Calculated properties

We ran vdW-DF2 on Ba3P3O10Cl in Pca21 and found that its formation energy is -2.85 eV per atom. When Mo2Zr Laves phase is calculated with vdW-DF-cx, the formation energy is -0.12 eV per atom. Measurements on Mo2Zr (Fd-3m) find a formation enthalpy of -17.4 kJ/mol, or -0.06011 eV/atom (powder, high-temperature direct synthesis calorimetry).